DFT results

At the DFT (r2SCAN) level, B2AlSb3 (space group C2221) shows a density of 5.298 g/cm³, an average nearest-neighbor distance of 2.359 angstrom, an a of 5.630 angstrom, a unit-cell parameter b of 16.56 angstrom, a unit-cell parameter c of 5.566 angstrom and an average distance from the B site to its 4 nearest neighbors of 2.332 angstrom.
According to PBE+U, TlInVO4 (space group P-3m1) has an a of 6.008 angstrom and a unit-cell parameter c of 7.660 angstrom.
According to DFT (LDA), Ga2Al4As3Sb3 (space group Cm) (+2.25% shear strain between [100] and [010]) has an E(ε) − E(0) of 1.838 meV atom⁻¹ and a shearing stress of 1.042 GPa.
At the BLYP level, NiCuHg2 (space group P4/mmm) shows a near-Fermi-level density of states (DOS, window half-width ≈ 0.2 eV) of 0.504 states/eV per atom and a mean magnitude of the group velocity on the Fermi surface of 6.581 10⁵ m/s.
According to DFT (PBE), RhCoAl2 (space group P4/mmm) has a ΔH_f of -0.83 eV/atom.
According to GW (G0W0 from PBE), Sc2GaN3 (space group P-3m1) has a calculated band gap E_g of 1.81 eV.
According to DFT (LDA), Nb2S5 (space group Cmmm) (remark: doubtful: it includes the strain energy of another functional's geometry) has a ΔH_f of -0.73 eV/atom.
According to DFT (PBE), PbTiO3 (space group Amm2) has a minimum optical phonon frequency ω_min at the Γ point (imaginary modes negative) of 62.43 cm-1.
According to DFT (LDA), B2 NiAl (space group Pm-3m) has an atomic volume of 11.4 Å³ per atom. When it is measured, the volume is 11.96 Å³/atom (diffraction).
At the DFT (PBEsol) level, CdTe (space group P6422) (+1% uniaxial strain along [0001]) shows an a of 4.511 angstrom, a unit-cell parameter c of 10.39 angstrom, a density of 6.530 g/cm³, an average nearest-neighbor distance of 2.844 angstrom, a minimum first-shell distance around Te of 2.844 angstrom and a maximum first-shell Te–neighbour separation r_max of 2.844 angstrom. Experimentally, unstrained CdTe (F-43m) has a density of 5.86 g/cm³ (300 K).
At the DFT (PBE) level, K4P3Cl3 (space group Cm) shows a density of 1.427 g/cm³, an average nearest-neighbor distance of 2.711 angstrom, an a of 12.29 angstrom, a unit-cell parameter b of 8.110 angstrom, a unit-cell parameter c of 8.954 angstrom and a β (conventional cell) of 111.9 degrees.
At the DFT (r2SCAN) level, rock-salt CrN (-2% uniaxial strain along [111]) (remark: not the ground state; doubtful: the average over energy may be far from the value at the Fermi level itself, and can even change the other way) shows a near-Fermi-level density of states (DOS, window half-width ≈ 0.2 eV) of 0.393 states/eV per atom.